Simulation summary

When Ca4PCl5 in C2/m, no. 12 (+2% axial strain in the [100] direction) is calculated with r2SCAN meta-GGA (remark: without LO-TO splitting), the highest zone-center phonon frequency is 297 cm⁻¹.
When SrFeGe in P4/nmm, no. 129 is calculated with DFT (PBEsol) (remark: not the ground state), the volume is 22.7 Å³ per atom.
We ran MACE-MPA-0 (machine-learned potential) on Hf4AlC2Te in P-6m2, no. 187 and found that its volume is 17.1 Å³ per atom.
When IrGa2 in Fm-3m, no. 225 is calculated with r2SCAN meta-GGA, the density is 10.84 g/cm³, the mean distance to the nearest neighbour is 2.546 Å, the lattice constant a is 5.880 Å and the mean distance from the Ga site to its 4 nearest neighbours is 2.546 Å.
We ran DFT (PBEsol) on AlB4N5 in R3m, no. 160 (+1% equibiaxial strain in (0001)) (remark: without LO-TO splitting) and found that its highest zone-center phonon frequency is 1239 cm⁻¹.
We ran DFT-LDA on ZnSnBr6 in R-3, no. 148 and found that its bulk modulus is 35 GPa.
We ran DFT (PBEsol) on Ga2Al5P7 in Imm2, no. 44 and found that its mean electronic relative permittivity is 8.907 and its long-wavelength refractive index (mean over directions) is 2.984.
We ran r2SCAN meta-GGA on K3In2Cl5 in I4/mmm and found that its mean electronic relative permittivity is 3.388 and its long-wavelength refractive index (mean over directions) is 1.841.
When PbZnSnS3 in P3m1, no. 156 is calculated with DFT (PBEsol), the formation energy is -0.48 eV per atom.
We ran r2SCAN meta-GGA on Heusler NbCo2Al (under +3% shear between [001] and [110]) and found that its mean distance to the nearest neighbour is 2.531 Å, its shortest distance from Al to its first shell of neighbours is 2.529 Å and its longest distance from Al to its first shell of neighbours is 2.611 Å.
When CaAu2Sn2 in I4/mmm, no. 139 is calculated with PBEsol+D3(BJ), the volume is 23.1 Å³ per atom.
When CaYSbS in R3m is calculated with DFT (PBEsol), the formation energy is -1.60 eV per atom.
When Au3VTe4 in P-43m, no. 215 is calculated with HSE06 hybrid DFT, the density is 7.643 g/cm³, the mean distance to the nearest neighbour is 2.638 Å, the lattice constant a is 6.302 Å and the mean distance from the Au site to its 4 nearest neighbours is 2.691 Å.
We ran vdW-DF-C09 on Rb4IrO4 in C2/m, no. 12 and found that its largest spin moment on one atom is 1.542 μB.
We ran r2SCAN meta-GGA on Sn2Ge3C in P3m1, no. 156 and found that its lattice constant a is 3.966 Å, its lattice constant c is 9.888 Å, its density is 5.761 g/cm³, its mean distance to the nearest neighbour is 2.296 Å, its shortest distance from Ge to its first shell of neighbours is 1.998 Å and its longest distance from Ge to its first shell of neighbours is 2.549 Å.
We ran r2SCAN meta-GGA on monteponite (cadmium oxide) (uniaxially strained by -2.4% along [001], zero transverse strain) and found that its lowest optical phonon at the zone centre (negative if imaginary) is 260.2 cm⁻¹.
When Pb3Si2 in R-3m, no. 166 (keeping the Sn3Si2 lattice) is calculated with r2SCAN meta-GGA, the density of states within about 0.2 eV of the Fermi level is 0.115 states/eV per atom.
When ZnTlAlSe3Te in P1, no. 1 (-1% equibiaxial strain in (001)) is calculated with B3LYP, the lowest optical phonon at the zone centre (negative if imaginary) is 58.47 cm⁻¹.
We ran r2SCAN meta-GGA on Ti3VO6 in R3, no. 146 and found that its net magnetic moment is 0.10 μB per atom.
We ran HISS on Hf3Pb in Pm-3m and found that its density of states within about 0.2 eV of the Fermi level is 0.575 states/eV per atom and its mean Fermi velocity is 4.027 10⁵ m/s.
When Ti5MoAl2C4 in P-3m1 is calculated with HISS, the density of states within about 0.4 eV of the Fermi level is 0.237 states/eV per atom.
We ran r2SCAN meta-GGA on InAlP2 in Pmmn and found that its volume is 18.5 Å³ per atom.
When LaAl2In3Te6 in Cm, no. 8 is calculated with HSE06 hybrid DFT, the calculated band gap is 0.00 eV.
When BaSrFe2C6 in Fm-3m is calculated with r2SCAN meta-GGA, the density of states within about 0.2 eV of the Fermi level is 0.591 states/eV per atom, the spin polarisation near the Fermi level is 72.83 % and the largest spin moment on one atom is 1.720 μB.
When ordered Ag2Si0.5Ge0.5Se0.5S2.5 in Cm, no. 8 is calculated with vdW-DF3-opt1, the density of states within about 0.4 eV of the Fermi level is 0.101 states/eV per atom.
When Sc2CuGa3 in Pmm2, no. 25 is calculated with HSE06 hybrid DFT, the volume is 17.3 Å³ per atom.
When CaMgPd2Si2 in P-3m1, no. 164 is calculated with r2SCAN meta-GGA, the formation energy is -0.69 eV per atom.
We ran DFT (PBEsol) on Ru2GeZn in P4/mmm, no. 123 and found that its bulk modulus is 219 GPa.
We ran r2SCAN meta-GGA on TaMoGa in I4mm, no. 107 and found that its formation energy is -0.21 eV per atom.
We ran DFT (PBEsol) on Ti2VGe6 in C222, no. 21 and found that its bulk modulus is 135 GPa.
When Ca2Rh3Pd in R-3m, no. 166 is calculated with HSE06 hybrid DFT, the density of states within about 0.2 eV of the Fermi level is 0.596 states/eV per atom, the shear modulus (Hill average) is 51.68 GPa, the Young's modulus (Hill average) is 136.4 GPa, the elastic constant C11 is 198.6 GPa, the elastic constant C12 is 104.0 GPa and the elastic constant C13 is 83.79 GPa.
We ran vdW-DF-cx on 1T-tantalum disulfide in P-3m1, no. 164 (remark: without LO-TO splitting) and found that its highest zone-center phonon frequency is 373 cm⁻¹. When TaS2 (2H, P63/mmc) is measured, the highest zone-centre phonon is 404 cm⁻¹ (single crystal, 300 K, Raman spectroscopy).